With DFT (PBEsol), we obtain for Mg₃Zn₂O₅ [C2/m, monoclinic] (-3% uniaxial strain along [001]) a lattice parameter a of 9.925 Å, a unit-cell parameter b of 3.019 Å, a cell length c of 7.109 Å, a ρ of 5.037 g/cc, a nearest-neighbor distance averaged over all atoms of 2.096 Å and a shortest O–neighbor distance in the first coordination shell of 2.081 Å. With PBE+D3(BJ), we obtain for TiSTe [P6₃mc, hexagonal] a formation energy of -0.97 eV per atom. Calculations on vanadium dioxide(B) with DFT (PBE) yield a DOS within ~0.4 eV of EF of 0.418 states/eV per atom, a spin polarisation in the vicinity of the Fermi level of 92.46 % and a largest local magnetic moment (spin contribution) of 1.161 μB. Calculations on strontium aluminum tantalate (Sr₂AlTaO₆) [P4/mmm, tetragonal] (+1% biaxial strain in the (001) plane) with SCAN yield a directionally averaged hole effective mass (harmonic mean) of 1.290 mₑ. With HSE06 hybrid DFT, we obtain for Ge₂Si [Pmn2₁, orthorhombic] a theoretical smallest direct gap of 1.146 eV. With SCAN, we obtain for CdMnSeTe [R3m] (+2% uniaxial strain along [0001], other dimensions held) (remark: not the ground state) a largest local magnetic moment (spin contribution) of 4.455 μB. When ZnTe (P63mc) is measured, the band gap is 2.3 eV (nanostructure, micro-photoluminescence of single nanowires at room temperature). Calculations on wurtzite zinc telluride (-1% uniaxial strain along [0001]) with DFT (PBE) yield a theoretical smallest direct gap of 1.430 eV. Calculations on MgNiTi₂O₆ [R3, rhombohedral] with DFT (PBEsol) yield a largest local magnetic moment (spin contribution) of 1.492 μB. Measurements on V2O5 (Pmmn) find a smallest direct gap of 2.3 eV (powder, diffuse reflectance). With DFT (PBEsol), we obtain for B-vanadia a theoretical smallest direct gap of 1.415 eV. With DFT (PBE), we obtain for Si₂GeO₆ [C2, monoclinic] (-1% biaxial strain in the (001) plane) an electron band mass of 0.53 mₑ. With SevenNet-l3i5+D3(BJ) (machine-learned potential), we obtain for Li₂SnN₂ [P3̄m1, trigonal] a minimum optical phonon frequency ω_min at the Γ point (imaginary modes negative) of 262.9 cm-1. Calculations on a 2D form of GaSBr (+0.5% biaxial strain in its plane) with DFT (PBEsol) yield a directionally averaged hole effective mass (harmonic mean) of 0.437 mₑ, an E(ε) − E(0) of 0.310 meV atom⁻¹ and an average in-plane stress (tensile positive) of 0.468 N/m. Calculations on TaVN2 [P3m1] (-2% uniaxial strain along [0001]) with r2SCAN meta-GGA yield a mean transverse normal strain of 0.455 %. With HSE06@PBE, we obtain for InAlO3 [Imma] (-2% biaxial strain in the (010) plane) a theoretical smallest direct gap of 3.432 eV. Calculations on In₇GaPSb₇ [Cm, monoclinic] with PET-OMat-S (machine-learned potential) yield a bulk modulus B0 of 39 GPa. With HSE06@PBE, we obtain for LaYIn2O6 [P3m1] (at 9 GPa) a theoretical band-gap energy of 3.00 eV.